Simulation summary

## CdCa₂PSb (space group Cmc2₁), +0.5% uniaxial strain parallel to [100]
PBEsol results
volume: 26.0 Å³ per atom

## Cd₂Li₂RbCsTe₄ (space group C222)
PBEsol results
bulk modulus: 20 GPa

## WBi₆O₁₂ (space group R3̄)
HSE06 results
calculated smallest direct gap: 3.716 eV

## chalcopyrite copper aluminum telluride, under uniaxial strain of -2.25% in the [001] direction, other dimensions fixed
B3LYP results
calculated band gap: 2.64 eV
experimental value: unstrained CuAlTe2 (I-42d): band gap 2.06 eV

## Fe₅Hf (space group F4̄3m)
HSE06 results
net magnetic moment: 2.03 μB per atom

## phi-In₂Ag (space group I4/mcm)
r²SCAN results
density of states within about 0.2 eV of the Fermi level: 0.380 states/eV per atom

## Ga₂Co₂Yb (space group I4/mmm), -3% (001) biaxial strain
r²SCAN results
remark: doubtful
mean in-plane stress, positive in tension: -3.412 GPa

## Ga₆Cs (space group Pm3̄m)
LAK results
density of states within about 0.2 eV of the Fermi level: 0.398 states/eV per atom

## Mn2N (space group Pnnm), -1% biaxial strain in the (001) plane
PET-OMat-S (machine-learned potential) results
volume: 9.6 Å³ per atom

## Mn₇Ge (space group Fm3̄m)
AM05 results
net magnetic moment: 2.85 μB per atom

## In2Pb7 (space group P-31m)
SevenNet-0 (machine-learned potential) results
bulk modulus: 35 GPa

## C₃₄H₄₄ (space group P1̄)
HSE06+D3 results
calculated band gap: 2.19 eV